Computed values

Formula, Space group, Case, Theory, Remark, Result, measured
La2Pd6Sn, P-3m1, "(10-11)-oriented surface, 3.9 Å film", mBEEF, -, E_vac − EF 3.2 eV, -
SrLa2InN, P2/m, "Ge atom occupying an In lattice site, 1 in 6", DFT-HSE06, -, DOS near EF (about ±0.4 eV) 0.307 states/eV per atom, -
Sc4AsSe4, I4/m, -, DFT-r2SCAN, -, calculated bandgap energy 0.0 eV, -
RbKZnGe, Amm2, -, DFT-r2SCAN, -, harmonic mean of the directional hole effective masses 1.142 m_e; isotropic shear modulus μ (Hill approximation) 8.08 GPa; VRH Young's modulus 20.99 GPa; polycrystalline Poisson's ratio ν (Hill average) 0.299; polycrystalline longitudinal elastic wave velocity vl 2.908 km s⁻¹; polycrystalline shear wave velocity 1.556 km s⁻¹, -
ordered ZrZnGa0.5Al0.5, -, "(11-20) thin film, about 8 Å thick, with Mg for the outermost Al", DFT-PBEsol, -, calculated bandgap energy 0.0 eV, -
Cu4Zn2SiGeS8, Amm2, -, DFT-r2SCAN, -, harmonic mean of the directional hole effective masses 0.506 m_e; mixing enthalpy with respect to I-42m Cu2ZnGeS4 and I-42m Cu2ZnSiS4 1.364 meV/atom, -
Ga3AlNP3, P3m1, "In atom occupying a Ga lattice site (next to 1 N), 1 in 12", PBEsol+D3(BJ), -, calculated electronic gap between occupied and empty levels 0.000 eV, -
chalcopyrite ZnSiP2, I-42d, -, DFT-HSE06, -, length of lattice vector a 5.406 Å; c 10.46 Å, "a = 5.4, c = 10.44 Å"
SrCaPd2CuGe3, P1, -, DFT-r2SCAN, -, average volume per atom 20 Å³ per atom, -
Pr2BiO2, I4/mmm, -, DFT-r2SCAN, -, average volume per atom 22 Å³ per atom, -
Ca2MgZn4Ge3, P-4m2, -, DFT-HSE06, -, DOS near EF (about ±0.4 eV) 0.170 states/eV per atom, -
K2MgH3F, Immm, "(001)-oriented surface, 13.3 Å film", DFT-HSE06, -, calculated minimum direct energy gap 3.981 eV, -
ZrIn2Al, I4/mmm, -, DFT-r2SCAN, -, length of lattice vector a 4.139 Å; c 9.634 Å, -
CaSn2S5, Pmmn, -, rVV10, -, electron effective mass 0.25 m_e, -
Fr5HF4, I4/m, -, r2SCAN+D4+SOC, -, calculated bandgap energy 3.2 eV, -
NpCuPO, P4/nmm, "Lu atom occupying a Np lattice site, 1 in 8", DFT-r2SCAN, -, substitution energy -1.8 eV, -
Y3Sc7, -, "(100) thin film, about 8 Å thick ({110} on the underlying cubic axes), with Zr for the outermost Sc", DFT-r2SCAN, -, DOS near EF (about ±0.2 eV) 1.605 states/eV per atom, -
SrCuMnSe3, P2_1/m, "(010)-oriented surface, 7.8 Å film", PBEsol+DMFT, -, calculated bandgap energy 0.0 eV, -
Ga4NP2As, Cm, "(010)-oriented surface, 7.4 Å film", DFT-HSE06, -, calculated minimum direct energy gap 2.298 eV, -
TiIrCuAl6, P4mm, "neutral Al monovacancy (next to 6 Al, 2 Cu and 2 Ir), 36-atom cell, from the pure elements", BLYP, doubtful: it includes the strain energy of another functional's geometry, ΔEf 0.6 eV, -
Rb2Li2ThO4, C2/m, -, DFT-PBEsol, -, formation enthalpy -2.3 eV/atom, -
ScZnGaAl, Pmmm, "neutral Sc monovacancy, 32-atom cell", BEEF-vdW, -, DOS near EF (about ±0.4 eV) 0.393 states/eV per atom, -
La2NBi, P4/nmm, "(100)-oriented surface, 9.5 Å film", BEEF-vdW, doubtful: it includes the strain energy of another functional's geometry, surface energy γ 0.8 J m-2, -
Ni6In2C, Fm-3m, -, DFT-r2SCAN, -, average volume per atom 12 Å³ per atom, -
2H-BaNiO3, -, "Rh atom occupying a Ni lattice site, 1 in 6", DFT-PBEsol, doubtful: the cell isn't fully relaxed, substitution energy 0.5 eV, -
LaOsGe3, I4mm, "(100)-oriented surface, 17.7 Å film", DFT-HSE06, -, E_vac − EF 4.2 eV, -
CaAuCuGe2, I-4m2, "(100) surface, 4.2 Å film", DFT-PBEsol, doubtful, DOS near EF (about ±0.2 eV) 0.438 states/eV per atom, -
Ti2V2Ir, I4/mmm, "(101)-oriented surface, 11.9 Å film", optPBE-vdW, -, DOS near EF (about ±0.2 eV) 1.028 states/eV per atom, -
HfZrCS, P-6m2, -, MS-PBEl, -, DOS near EF (about ±0.4 eV) 0.211 states/eV per atom, -
BiSb3Te6, Pm, -, DFT (LDA), -, formation enthalpy -0.1 eV/atom, -
SnSeTe, C2, -, DFT-PBEsol, -, photon energy at which the absorption coefficient reaches 10 μm⁻¹ 0.870 eV; reflectivity at 589 nm 53.77 %; index of refraction n for 589 nm light 2.739; k at 589 nm 3.117; index of refraction n for 193 nm light 1.297; k at 193 nm 1.903, -
KNbO3, P4mm, "Co substituting for Nb, 25% Co", DFT-PBEsol, -, M_tot per cell 1.999 μ_B; maximum local spin moment 1.043 μ_B, -